DFT results

TaSe$_{2}$Br$_{2}$ [C2/m, monoclinic] was studied in hybrid DFT (HSE06), where its calculated E$_{g}$^dir equals 1.60 eV and its calculated electronic band gap E$_{g}$ with SOC included equals 1.50 eV.
Sc$_{2}$TiO$_{5}$ [Cmc2$_{1}$, orthorhombic] was studied in hybrid DFT (HSE06), where its calculated bandgap energy equals 4.99 eV.
CsAsSe$_{2}$ [C2/c, monoclinic] was studied in DFT (r2SCAN), where its B$_{0}$ equals 12 GPa.
Within DFT (r2SCAN), HgW$_{2}$Se$_{2}$S$_{2}$ [R$\bar{3}$m, rhombohedral] is found to have a cell volume per atom of 21.5 Å^3/atom.
The (0001) surface of Ru7Cu [P-3m1] (slab: large) was studied in RPBE, where its DFT (RPBE) adsorption energy for O* equals 0.76 eV.
Tl2O [P-3m1] was studied in optB86b-vdW, where its cell volume per atom equals 23.4 Å^3/atom. Experiment gives Tl2O (R-3m) a volume of 22.51 Å³/atom (diffraction).
Within DFT (r2SCAN), CaSiTeO$_{6}$ [P6$_{3}$22, hexagonal] is found to have an E$_{form}$ of -2.30 eV/atom.
Within r2SCAN, by a search for non-collinear orders, Ru$_{2}$TaO$_{6}$ [P4$_{2}$/mnm, tetragonal] is found to have a total magnetization from a noncollinear calculation of 0.00 μB per formula unit.